First-principles data

ScGaAlN3 (space group P3m1)
functional: DFT-PBE
lattice constant a: 3.051 Å
lattice parameter c: 7.392 Å
density: 5.120 g cm⁻³
mean NN distance: 2.125 Å
minimum first-shell coordination distance d_min of Sc: 2.203 Å
maximum first-shell Sc–neighbour separation r_max: 2.207 Å

cobalt metal (Co) (space group Fm-3m), ε_biax = -2.4% in the (001) plane
functional: DFT-r2SCAN
magnetic moment: 1.83 μB per atom
measured: unstrained Co (fcc, Fm-3m): saturation moment per atom 1.75 μB

ScGaN2 (space group P4/mmm)
functional: DFT-HSE06
calculated band-gap energy: 0.67 eV

ordered Al0.5Ga0.5N (space group P3m1)
functional: BLYP
remark: without LO-TO splitting
highest optical phonon frequency at Γ: 666 cm^-1

Pb2ZrTiO6 (space group Pmm2)
functional: DFT-PBE
atomic volume: 14.5 Å^3/atom

ordered In0.5Ga0.5Te (space group P-6m2)
functional: PBE+D3(BJ)
remark: without LO-TO splitting
highest optical phonon frequency at Γ: 271 cm^-1

L12-ordered Fe3Pd, pressurized to 3 GPa
functional: DFT-PBEsol
magnetic moment: 2.13 μB per atom

RuNi3CuAl5 (space group P4mm), sheared by +2.4% between the [100] and [001] axes
functional: DFT-r2SCAN
calculated band-gap energy: 0.00 eV

ordered Cd0.5Zn0.5S (space group P-4m2), under biaxial strain of +1% in the (110) plane, other dimensions fixed
functional: RPBE
E(ε) − E(0): 1.884 meV/atom
mean in-plane stress σ_∥ (positive = tensile): 1.171 GPa

Si2GeP4 (space group P21/m)
functional: MACE-MPA-0 (machine-learned potential)
atomic volume: 21.9 Å^3/atom

InGa3Al2N6 (space group P3m1), -1% biaxial strain in the (11-20) plane
functional: DFT-PBEsol
directionally averaged hole effective mass (harmonic mean): 0.715 mₑ
E(ε) − E(0): 2.748 meV/atom
mean in-plane stress σ_∥ (positive = tensile): -3.631 GPa

niobium(IV) telluride (NbTe2), 2D sheet
functional: PW91
electronic density of states near the Fermi level (within about 0.2 eV): 1.119 states/eV per atom

In2BAsSb2 (space group P3m1)
functional: r2SCAN+D3(BJ)
ΔE_f: 0.11 eV/atom

PbZrCO (space group P3m1)
functional: DFT (LDA)
calculated band-gap energy: 0.26 eV

SnScSbSe4, 2D sheet
functional: DFT-PBE
remark: doubtful
EA: 4.09 eV

MnCuP (space group Pnma), in the MnNiP lattice
functional: DFT-PBEsol
magnetic moment: 0.36 μB per atom

Mn2Ta2O7 (space group Fd-3m), no spin
functional: DFT-PBE
total energy relative to the ferromagnetically initialized calculation: 3185 meV per Mn atom

Li4AlTaO6 (space group Amm2), +3% biaxial strain in the (100) plane, other dimensions held
functional: PET-MAD-S 1.6 (machine-learned potential)
E(ε) − E(0): 9.152 meV/atom
mean in-plane stress σ_∥ (positive = tensile): 4.308 GPa

HfTaAlC (space group P-3m1), P-3m1 site ordering, fraction of unlike pairs = 17%
functional: PET-OMAD-S (machine-learned potential)
Θ_D (elastic): 406.4 K

Na2Sb4O11 (space group R-3c), ε_biax = +1% in the (10-10) plane
functional: PET-OMat-S+D3(BJ) (machine-learned potential)
E(ε) − E(0): 1.679 meV/atom
mean in-plane stress σ_∥ (positive = tensile): 2.217 GPa

PbCdO2 (space group Cm), in the SnCdO2 lattice
functional: HSE06@PBE
calculated E_g^dir: 2.439 eV

AlCu (space group P4/mmm), ε_biax = +1.5% in the (001) plane
functional: DFT-PBEsol
lattice constant a: 2.860 Å
lattice parameter c: 3.224 Å
density: 5.699 g cm⁻³
mean NN distance: 2.586 Å
minimum first-shell coordination distance d_min of Cu: 2.586 Å
maximum first-shell Cu–neighbour separation r_max: 2.860 Å
measured: unstrained AlCu (body-centered orthorhombic): density 5.13 g/cm³

ordered Ga0.5Al1.5O3 (space group Cm)
functional: GW (G0W0 from PBEsol)
calculated E_g^dir: 5.621 eV
measured: Ga0.5Al1.5O3 (alloy, R-3c): band gap 7.88 eV (film, XPS energy-loss onset)

TaVO5 (space group Pmc21)
functional: PET-OMat-S (machine-learned potential)
atomic volume: 16.4 Å^3/atom
measured: TaVO5 (Pnma): volume 16.19 Å³/atom (diffraction)

CuInO2 (space group P63/mmc), on the lattice of CuGaO2
functional: revPBE
calculated band-gap energy: 0.98 eV

Ir4GeSi (space group P-6m2)
functional: PW91
calculated band-gap energy: 0.00 eV

LaPd2As2 (space group I4/mmm), +3% biaxial strain in the (001) plane
functional: DFT-PBEsol
electronic density of states near the Fermi level (within about 0.2 eV): 0.325 states/eV per atom
E(ε) − E(0): 12.27 meV/atom
mean in-plane stress σ_∥ (positive = tensile): 3.326 GPa

dipotassium trisulfide (K2S3) (space group Cmc21), under biaxial strain of +3% in the (001) plane, other dimensions fixed
functional: r2SCAN+D3(BJ)-ATM
softest optical mode frequency at q = 0 (negative if unstable): 61.52 cm^-1
one-third of the trace of the high-frequency dielectric tensor: 3.629
mean long-wavelength refractive index: 1.905

ordered YAlGe0.75Si0.25 (space group Amm2), ε_biax = +1% in the (001) plane
functional: DFT-PBEsol
maximum first-shell Ge–neighbour separation r_max: 3.035 Å
out-of-plane strain normal to (001): -0.648 %

natisite-type lithium titanosilicate
functional: PET-OMat-S (machine-learned potential)
atomic volume: 10.4 Å^3/atom

HgBiSe2S, 2D sheet
functional: DFT-PBEsol
mean NN distance: 2.434 Å
geometric thickness (center to center of the outermost atoms): 4.224 Å
lattice constant a: 5.772 Å
b lattice parameter: 7.728 Å
mean distance between the bismuth site and the 4 closest atoms: 2.926 Å

ordered MnSe0.5Te0.5 (space group P-6m2), ε_biax = -0.5% in the (11-20) plane
functional: DFT (LDA)
atomic volume: 19.3 Å^3/atom